Computed values

With DFT (PBEsol), we obtain for MgZnTe2 [P3m1, trigonal] (remark: without LO-TO splitting) a maximum zone-center phonon frequency (no LO-TO splitting) of 262 cm⁻¹.
With DFT (PBEsol), we obtain for Pb2SbVO6 [Amm2, orthorhombic] a net magnetic moment μ of 0.1 Bohr magnetons per atom.
Calculations on spinel Y2CdS4 ((001) plane strained biaxially by -3%) with DFT (PBEsol) yield a lowest optical phonon frequency at Γ (imaginary shown as negative) of 45.32 cm⁻¹.
With DFT (PBE), we obtain for Ge4SSe3 [Cc] a direction-averaged hole mass mh (harmonic mean) of 0.692 m0.
With DFT (r2SCAN), we obtain for Cu3Sn [P63/mmc] (-1.5% uniaxial strain along [1-100]) (remark: doubtful: the k-mesh, or the interpolation on it, may be too coarse) a ΔE vs. the undeformed cell of 0.657 meV/atom.
Calculations on HfAu2 [I4/mmm] (at 8 GPa) with DFT (PBE) yield a DOS near EF (about ±0.2 eV) of 0.452 states/eV per atom and a mean Fermi velocity ⟨vF⟩ of 3.008 10⁵ m/s.
With DFT (PBEsol), we obtain for hexagonal close-packed lutecium a DOS near EF (about ±0.2 eV) of 1.609 states/eV per atom and a mean Fermi velocity ⟨vF⟩ of 3.296 10⁵ m/s.
Calculations on Re2MoO9 [P4/mmm, tetragonal] with DFT (r2SCAN) (remark: doubtful: it includes the strain energy of another functional's geometry) yield a ΔEf of -1.8 eV/atom.
Calculations on MgZnSeTe [Pmm2] with DFT (PBEsol) yield an a of 4.208 Å, a unit-cell parameter b of 4.279 Å, a lattice parameter c of 6.041 Å, a mass per unit volume of 4.522 g cm⁻³ and an average distance from each atom to its closest neighbor of 2.545 Å.
With DFT (PBE), we obtain for trigonal elemental selenium [P3221, trigonal] (remark: doubtful: it relaxed to a cell whose proportions differ from the given one's by over 8%) a G_Hill of 6.42 GPa, a Hill Young's modulus EH of 15.72 GPa, an elastic stiffness constant C11 of 7.67 GPa, an elastic stiffness constant C12 of 2.53 GPa and an elastic stiffness constant C13 of 9.34 GPa. Experiment gives Se (P3221) a shear modulus of 6.6 GPa (trigonal gray, polycrystal), a Young's modulus of 23.4 GPa (hexagonal, isotropic average of single-crystal elastic constants, ultrasonics), a C11 of 19.8 GPa (at room temperature, on a single crystal), a C12 of 7.1 GPa (hexagonal, single crystal, 300 K) and a C13 of 26.2 GPa (hexagonal, single crystal, 300 K).
Calculations on TiCoNiSi6 [P3m1, trigonal] with PET-OMat-S (machine-learned potential) yield a ΔEf of -0.4 eV/atom.
Calculations on HfZrCr3N5 [Imm2, orthorhombic] with DFT (PBE) yield a DOS near EF (about ±0.2 eV) of 0.298 states/eV per atom, a spin polarisation near the Fermi level of -9.76 % and a highest spin moment of any atom of 2.615 Bohr magnetons.